Simulation summary

Compound & Symmetry & System & lab value & Method & Remark & Result \\
\hline
C (carbon) & Fd-3m, No. 227 & in compression along [110], other stresses relaxed & - & r2SCAN meta-GGA & on a k-mesh that may miss the band edges & theoretical bandgap under a compressive strain of 10% 2.94 eV; theoretical bandgap under a compressive strain of 12% 2.31 eV; theoretical bandgap under a compressive strain of 14% 1.60 eV; theoretical bandgap under a compressive strain of 16% 0.80 eV; theoretical bandgap under a compressive strain of 18% 0.00 eV; theoretical bandgap under a compressive strain of 20% 0.00 eV \\
rock-salt titanium mononitride & Fm-3m, No. 225 & Ti-site Re & - & RPBE & not checked against measurements & relaxation volume ΔV_rel 0.7 Å^3; biaxial strain coefficient of the formation energy, (001) plane, tensile strain positive -17 meV/%; strain coefficient of the formation energy for uniaxial stress along [100], tension positive -7 meV/% \\
aqueous cleavage of the Si-O bond of Si(OSiH3)(OH)2-OSiH3 (a cluster model of SiO2) by water (helped by acetic acid) & - & 3 further explicit waters, etchant at 1 mol/L, associative path & - & PBE0-D3(BJ)/SMD//B3LYP-D4 & this method missed its lab check; the change with temperature is unreliable & log10(k_Eyring/s⁻¹) per bond at 80 °C with 1 mol/L etchant -0.1 \\
a-InGaZnO4 (low density, 4.75 g/cc) & - & In atom (bonded to 6 O at 2.07 to 2.31 Å), defect-free, quenched sample 5 & - & LAK on r2SCAN geometries & such values missed their lab check, which had only other elements; a learned potential made the glass & ¹¹⁵In nuclear quadrupole coupling constant (C_Q) 216 MHz \\
gas-phase reaction V(OiPr)4 + H2O → V(OH)(OiPr)3 + iPrOH & - & - & - & transition-state theory on ωB97M(2)//PBE0-D3(BJ) & not checked against measurements; the saddle lies below the separated products; the barrier from the reactants' complex may be much higher & common logarithm of the pseudo-unimolecular rate constant in s⁻¹ at 200 °C with the co-reactant at 100 Pa -0.4; common logarithm of the pseudo-unimolecular rate constant in s⁻¹ at 300 °C with the co-reactant at 100 Pa 0.1; common logarithm of the pseudo-unimolecular rate constant in s⁻¹ at 400 °C with the co-reactant at 100 Pa 0.4 \\
a-Si3N4 surface bearing 4.3 NH2 groups and 4.3 NH groups per nm² & - & reaction NH2* + Hacac → acac* + NH3 (Hacac = acetylacetone (enol)), 1.16 nm² cell, gas at 10 Pa & - & transition-state theory on optB88-vdW//r2SCAN+rVV10 & r2SCAN+rVV10 missed its lab check on sticking probabilities; a higher saddle may lie on the way; an upper limit; its edge-sharing tetrahedra may be unusually reactive; one patch of a glass that a learned potential made; the slab has a lower form & Arrhenius activation energy referenced to the adsorbed state at 250 °C 0.85 eV; common logarithm of the forward reaction rate coefficient (per second, from the adsorbed state) at 250 °C 3.4; base-10 logarithm of the reactive sticking coefficient, 250 °C -6.9 \\
gas-phase reaction MgMeCl → MgCl + Me & - & - & - & r2SCAN-D4//PBE0-D3(BJ) & not checked against measurements & bond dissociation enthalpy (BDE) at 298 K 242.9 kJ mol⁻¹ \\
gas-phase dissociative ionization e⁻ + RhCp(PH3) → Rh(PH3)⁺ + Cp + 2 e⁻ & - & - & - & B2GP-PLYP-D3(BJ)//ωB97X-D3(BJ) & not checked against measurements; a ground state's spin is unsure & thermochemical threshold Eth(0 K) 9.89 eV \\
gas-phase ion-pair formation e⁻ + SiCl3(NHtBu) → SiCl3⁻ + NHtBu⁺ (rearranged) + e⁻ & - & - & - & ωB97M-V//ωB97X-D3(BJ) & not checked against measurements & thermochemical threshold Eth(0 K) 6.44 eV \\
amorphous 2:2:1 indium-gallium-zinc oxide & - & metal with a share of the trapped electrons at interstitial H (charge -1; with two electrons trapped on metals) & - & HSE06 on r2SCAN geometries & such values missed their lab check; a learned potential made the glass; some sites may ionize in a larger cell; some sites aren't minima in HSE06; some sites include a lasting rearrangement of the glass; most sites are probably less stable than at charge +1 & absolute ⁶⁷Zn C_Q (mean of 6 sites where that metal is Zn) 24.4 MHz; smallest absolute ⁶⁷Zn NQCC (C_Q) of 6 sites with Zn in that position 7.1 MHz; unsigned ⁶⁷Zn QCC (C_Q), max. over 6 Zn sites 33.0 MHz; standard deviation (1σ) of the magnitude of the ⁶⁷Zn quadrupolar coupling constant C_Q over 6 Zn sites 10.1 MHz; mean abs(C_Q) of ⁷¹Ga for 10 sites with Ga as that atom 23.7 MHz; minimum absolute ⁷¹Ga quadrupolar coupling constant C_Q among 10 sites where that atom is Ga 15.9 MHz \\
added Tl atom in a-SiCN:H (H content 39 at.%) & - & charge +1, mean over cells & - & PBEsol on r2SCAN geometries & not checked against measurements; the glass is a bond-switching model & Em (10 Å, from lowest-energy site) 1.01 eV \\
near-interfacial H_i defect in an a-Al2O3/a-In3GaZn2O8 stack & - & 2.8 Å into the amorphous In3GaZn2O8 from interface 1, bonded to 1 O at charge +1, bonded to 1 In + 1 Zn at charge -1 & - & HSE06 hybrid DFT & one site in one model; one charge is only metastable; the glass itself may hold the carrier; its depth differs with its charge; this method missed its lab check & thermodynamic charge-state transition energy (+1/-1) measured from the valence band top of amorphous In3GaZn2O8 3.14 eV; Ec − E(+1/-1), amorphous In3GaZn2O8 -0.87 eV; thermodynamic charge-state transition energy (+1/-1) measured from the valence band top of amorphous Al2O3 2.98 eV; Ec − E(+1/-1), amorphous Al2O3 2.45 eV \\
the gas-phase silylation Rh(CH2CHCH2)3 + SiH2Cl2 → Rh(CH2CHCH2)2(SiHCl2) + CH3CHCH2 & - & - & - & PW6B95-D3(BJ)//ωB97X-D3(BJ) & not checked against measurements & activation enthalpy at 298 K relative to the separated reactants on the singlet surface 32.5 kJ mol⁻¹ \\
Ga2O3 in the amorphous phase & - & Ga atom (bonded to 5 O at 1.86 to 1.99 Å), defect-free, quenched sample 3 & - & r2SCAN with semicore states & such values missed their lab check; a learned potential made the glass; the sign means little, as η is near 1 & ⁷¹Ga quadrupole coupling constant (C_Q) 11.4 MHz \\
the transition state of the gas-phase reaction Hf(MeCp)2(CH3)2 + cyclo[OSiH2OSiH2OSiH2] → Hf(OSiH2OSiH2OSiH2CH3)(MeCp)2(CH3) & - & singlet path; second reactant: a molecular model of a siloxane ring of three Si; surface modeled: silica & - & ωB97X-D3(BJ) & - & forming Si–C bond length 2.36 Å; Mayer's bond order for the nascent silicon-carbon bond 0.44 \\
RhAl & Pm-3m & free-standing 0.82 nm diameter [100] nanowire, 12 atoms per repeat, as Al6Rh6, 300 K, current along the wire & - & PBEsol + non-self-consistent spin-orbit coupling on rescaled r2SCAN geometries & not checked against measurements & ballistic Landauer conductance 5.87 G₀; specific ballistic conductance Gb/A 0.858 ×10¹⁵ S/m²; ballistic G/A as a fraction of the bulk value 1.79; σ/σ_bulk in the constant relaxation time approximation with τ = τ_bulk 1.42 \\
rock-salt vanadium mononitride & Fm-3m, No. 225 & - & - & rev-vdW-DF2 & has imaginary modes & minimum N-N distance 2.900 Å; nearest N–V separation 2.050 Å; minimum V-V distance 2.900 Å \\
parallel bilayer InSe sliding from the AbbA BccB to the AbbA CaaC configuration & - & at +1% biaxial strain, sites lettered from the bottom, anions in capitals & - & r2SCAN+rVV10 & this method missed its lab check & Frenkel–Kontorova soliton width for a shear wall 3.49 nm \\
GaN (gallium(III) nitride) & P63mc, No. 186 & 1/6⟨20-23⟩ partial dislocation, Burgers vector 1/6⟨2-203⟩, line along ⟨11-20⟩, fault plane (0001), core structure: 5/7 ring, with every atom fourfold, dipole array with cores 16 Å apart & - & HSE06 on r2SCAN geometries & not checked against measurements & total energy per unit length of dislocation line, E_core + Eel + ESF, Ga/N core average 2.105 eV/Å \\
bare Cu(111) & - & reaction Ru(EtCp)2 → C14H17Ru* + H* (by C-H scission; Ru(EtCp)2 = bis(ethylcyclopentadienyl)ruthenium) at a full inhibitor layer of acetic acid (bound by AcOH → C2H3O2* + ½ H2; 6.7 per nm²), less one molecule per cell,, 1.48 nm² cell & - & r2SCAN+rVV10 & an unconfirmed saddle; the inhibitors move aside, over an unknown barrier & qB(reacting Cu, TS) from Bader charge analysis 0.20 e; qB(reacting C, TS) from Bader charge analysis -0.18 e; qB(reacting H, TS) from Bader charge analysis -0.16 e \\
the gas-phase dissociative ionization e⁻ + InF(OH)2 → InF(OH) + OH⁺ + 2 e⁻ & - & - & - & CCSD(T)//ωB97X-D3(BJ) & not checked against measurements & thermochemical threshold Eth(0 K) 16.49 eV \\
[Ru(NH3)2(H2O)4]³⁺ dissolved in water & - & octahedral, doublet & - & ωB97M-V/SMD//B3LYP-D4 with no outer waters & - & intrinsic atomic orbital partial charge on ruthenium 1.37 e; avg. IAO charge per bound NH3 0.35 e; IAO group charge averaged over the water ligands 0.23 e; intrinsic atomic orbital (IAO) charge of the most positive hydrogen 0.458 e; spin population ρs(Ru) 0.96 \\
Nb5Ga13 & Cmmm, No. 65 & axes c < a < b & a = 3.778, b = 40.335, c = 3.778 Å (diffraction, on the paper's own axes) & r2SCAN meta-GGA & - & cell length a 3.768 Å; cell length b 40.385 Å; lattice parameter c 3.758 Å \\
reaction InF(NH2)2(g) + e⁻ → In(NH2)2⁺(g) + F(g) + 2e⁻ & - & - & - & PBE0-D3(BJ)//ωB97X-D3(BJ) & not checked against measurements & thermochemical threshold Eth(0 K) 11.38 eV \\
gaseous CH2NHMe & - & name: methylaminomethyl radical & - & ωB97M-V//ωB97X-D3(BJ) & not checked against measurements & vertical ionisation energy (VIE) 6.58 eV \\
free-standing HfO2 slab (parent phase: cubic Fm-3m, orientation: (111), cation layers: 5) & - & bare, held to its symmetry & - & r2SCAN+rVV10 & not checked against measurements; keeps its phase only while its symmetry is held & surface stress component parallel to the 7.13 Å lattice vector (positive = tensile) 6.21 N/m; diagonal component of the surface stress tensor perpendicular to the 7.13 Å lattice vector (tension taken as positive) 6.20 N/m; absolute shear surface stress along the 7.13 Å lattice vector 0.01 N/m \\
gaseous RuO3F2⁻ & - & doublet, anion of: difluorotrioxoruthenium & - & ωB97X-D3(BJ) & - & length of the shortest bond between central Ru and ligand O 1.672 Å; maximum centre-to-ligand Ru–O distance 1.697 Å; Ru(center)–F(ligand) distance 1.956 Å; ∠F–Ru–F 179 degrees; minimum bond angle θ(F–Ru–O) 89 degrees; largest ∠F–Ru–O 90 degrees \\
Co(CH3C(O)CHC(CH2)O)* → Co* + CH3C(O)CHC(CH2)O* on Co(0001) & - & - & - & r2SCAN+rVV10//rev-vdW-DF2 & this method puts whole depositions too far uphill & ΔE of reaction with adsorbates at infinite separation 0.38 eV \\
the gas-phase dissociation HfCp2Me2 → HfCp2Me + CH3 & - & - & - & PBE0-D3(BJ)//ωB97X-D3(BJ) & not checked against measurements & ΔE_diss(0 K) 2.80 eV \\
alpha-aluminium oxide & R-3c, No. 167 & complex formed by Al-site Mg and H in an interstitial position, charge 0 & - & r2SCAN meta-GGA & - & QTAIM charge of a single Al atom 2.7 Å away from the defect centre 2.51 e; QTAIM charge of a single O atom 2.8 Å away from the defect centre -1.65 e; QTAIM charge of a single O atom 2.9 Å away from the defect centre -1.67 e; QTAIM charge of a single Al atom 2.9 Å away from the defect centre 2.51 e; QTAIM charge of a single Al atom 3.6 Å away from the defect centre 2.51 e; QTAIM charge of a single O atom 3.6 Å away from the defect centre -1.67 e \\
an isolated pair of neutral Cl and Nb atoms & - & lowest electronic state found, classical scattering by the repulsive part of the potential, by centre-of-mass energy & - & scalar-relativistic Hartree-Fock & not checked against measurements & diffusion cross section at 100 eV 4.10 Å²; diffusion cross section at 300 eV 2.46 Å²; diffusion cross section at 1000 eV 1.22 Å²; diffusion cross section at 3000 eV 0.582 Å² \\
isolated neutral Li–Ge diatomic system & - & lowest electronic state found, spin-unrestricted & - & scalar-relativistic r2SCAN & - & difference between the numbers of majority- and minority-spin electrons at 0.7 Å 1; difference between the numbers of majority- and minority-spin electrons at 0.8 Å 1; difference between the numbers of majority- and minority-spin electrons at 0.9 Å 1; difference between the numbers of majority- and minority-spin electrons at 1 Å 1; difference between the numbers of majority- and minority-spin electrons at 1.1 Å 1; difference between the numbers of majority- and minority-spin electrons at 1.2 Å 1 \\